{"compound": "PuI3", "system": "two-dimensional (2D) nanosheet", "method": "PET-OMat-S (machine-learned potential)", "lowest ω_opt(Γ) (< 0 if imaginary) [1/cm]": 32.73}
{"compound": "orthorhombic GeTiO3", "space_group": "Amm2, orthorhombic", "method": "r²SCAN", "remark": "doubtful", "me* [m_e]": 1.21}
{"compound": "orthorhombic CTe2", "space_group": "Pbcn, orthorhombic", "method": "LDA", "calculated energy band gap [eV]": 0.17}
{"compound": "Co2FeAl", "space_group": "Fm-3m", "method": "r2SCAN+SOC", "DOS within ~0.2 eV of EF [states/eV per atom]": 0.258, "maximum spin magnetic moment on a single atom [μB]": 2.898, "maximum absolute m_orb over all atomic sites [μB]": 0.039, "measured": "CoFe0.5Al0.5 (Pm-3m): ordered moment 2.68 μB (film, 10 nm, for Fe, 300 K, XMCD sum rules)"}
{"compound": "cubic inverse perovskite Ca3GeO", "system": "+1% isotropic strain within the (001) plane", "method": "HSE", "calculated energy band gap [eV]": 0.47, "measured": "Ca3GeO (Imma): optical gap 0.8 eV (from a Tauc plot for a direct gap, at room temperature, by diffuse reflectance, on a pressed powder)"}
{"compound": "monoclinic HgZn4S2Te3", "space_group": "Cm, monoclinic", "system": "-0.75% isotropic strain within the (001) plane", "method": "HSE", "calculated energy band gap [eV]": 1.48}
{"compound": "B1 CdSe", "system": "[110], [001] shear strain component = +5.4%", "method": "AM05", "DOS within ~0.2 eV of EF [states/eV per atom]": 0.288, "⟨vF⟩ [10⁵ m/s]": 4.073}
{"compound": "triclinic Al2SnSi3O11", "space_group": "P1, triclinic", "method": "r2SCAN+D3(BJ)", "remark": "doubtful", "reciprocal of the direction-averaged inverse hole effective mass [m_e]": 3.776}